Experimentally, PbS (Fm-3m) has a band gap of 0.41 eV (powder, diffuse reflectance). At the HSE06 level, lead monosulfide (F-43m) shows a calculated band gap of 1.25 eV.

Experiment gives unstrained LaCl3 (P63/m) a band gap of 7.0 eV. At the PBE level, hexagonal lanthanum trichloride (-2.4% biaxial strain in (0001), no Poisson relaxation) shows a calculated band gap of 3.91 eV.

According to vdW-DF-C09, LiSbBr4 (R-3m) has a calculated band gap of 0.00 eV.

At the HSE06 level, La5YO9 (R3) shows a calculated band gap of 5.41 eV.

At the HSE06@PBE level, InAl5As6 (P3m1) (under +2.4% shear between [1-100] and [11-20]) shows a calculated band gap of 1.46 eV.

According to PBEsol, Sr2HfMnO6 (P4/mmm) (started as P4/mmm) (remark: not the ground state) has a calculated band gap of 0.00 eV.

At the r2SCAN+rVV10 level, ordered InCl0.5I0.5 (Amm2) shows a calculated band gap of 1.00 eV.

According to HSE06, a two-dimensional structure of ordered Ge0.5Sn0.5SSe (in-plane strain: -1.2%, biaxial) has a calculated band gap of 0.93 eV.

As measured, unstrained WS2 (P63/mmc) has a band gap of 1.49 eV (scanning tunnelling spectroscopy). At the HSE06 level, tungsten(IV) sulfide (P6_3/mmc) ((0001)-plane biaxial strain: -1.2%) shows a calculated band gap of 1.39 eV.

In the lab, unstrained BaZr0.5Ti0.5O3 (alloy, Pm-3m) shows a band gap of 3.3 eV (diffuse reflectance). According to revTPSS, ordered BaZr0.5Ti0.5O3 (P4/mmm) (+1.5% [110] uniaxial strain) has a calculated band gap of 1.85 eV.

According to HSE06, ordered Si0.5Ge2.5N4 (Pm) has a calculated band gap of 3.92 eV.

In the lab, unstrained AlN (zinc blende, F-43m) shows a band gap of 5.34 eV (indirect). According to HSE06@PBE, aluminium nitride (F-43m) (+1.6% biaxial strain in (110), no Poisson relaxation) has a calculated band gap of 4.49 eV.

Experimentally, unstrained CaF2 (Fm-3m) has a band gap of 11.8 eV. According to GW (G₀W₀@LDA), α-calcium difluoride ((001)-plane biaxial strain: -2%) has a calculated band gap of 11.12 eV.

At the PBEsol level, Y2TaNbO8 (C2) (-2.4% uniaxial strain along [100]) shows a calculated band gap of 3.59 eV.

At the PBE0@PBE level, WMoO6 (Pm) (+3% biaxial strain in the (001) plane, other dimensions held) shows a calculated band gap of 4.15 eV.

At the HSE06 level, KLaRu2O6 (I-42m) shows a calculated band gap of 0.00 eV.

According to HSE06, Rb4TiSe4 (P-43m) has a calculated band gap of 3.21 eV.

When CuBr (cubic, F-43m) is measured, the band gap is 2.94 eV (293 K). At the GW (G₀W₀@PBEsol) level, β-CuBr (P63mc) shows a calculated band gap of 1.28 eV.

At the HSE06@PBE level, Ca2OsH6 (Fm-3m) shows a calculated band gap of 4.04 eV.

As measured, Si (phase not stated) at ambient pressure has a band gap of 1.17 eV (near 0 K). According to SCC-DFTB (tight binding), elemental silicon (I-43m) (at p = 1.5 GPa) has a calculated band gap of 2.74 eV.

At the HSEsol level, TiWO5 (I4mm) (at p = 20 GPa) shows a calculated band gap of 2.36 eV.

According to WC, HfTa3 (Cmmm) (+1.5% uniaxial strain along [001]) has a calculated band gap of 0.00 eV.

Experimentally, unstrained AlSb (F-43m) has a band gap of 1.65 eV (300 K). At the GW (G₀W₀@LDA) level, wurtzite aluminium antimonide ((0001)-plane biaxial strain: +2.4%) shows a calculated band gap of 0.79 eV.

In the lab, Pb0.5Sr0.5TiO3 (alloy) shows an optical gap of 3.55 eV (film). At the r2SCAN level, SrPbTi2O6 (P4/mmm) ((001)-plane biaxial strain: -2%) shows a calculated band gap of 2.23 eV.

At the r2SCAN+D3(BJ) level, BiSbSeTe2 (R3m) shows a calculated band gap of 0.35 eV.

In the lab, Rb2TeCl6 (Fm-3m) shows an optical gap of 2.38 eV (300 K, diffuse reflectance). According to HSE06@PBE, vacancy-ordered double perovskite rubidium hexachlorotellurate(IV) has a calculated band gap of 3.28 eV.

According to PBEsol, KAlTe2 (P3m1) has a calculated band gap of 0.00 eV.

At the MS2 level, scheelite-type sodium technetate(VII) shows a calculated band gap of 3.13 eV.

When AlGa2N3 (alloy, P63mc) is measured, the band gap is 4.09 eV (film, photoluminescence peak). According to LDA, AlGa2N3 (P3m1) has a calculated band gap of 2.08 eV.

According to PBEsol, GaBAsSb (R3m) (at 1 GPa) has a calculated band gap of 0.00 eV.

According to HSE06@PBE, ordered CsCdCl1.5I1.5 (P-4m2) has a calculated band gap of 1.07 eV.

According to LDA, NiHgAsBr (P3m1) has a calculated band gap of 0.00 eV.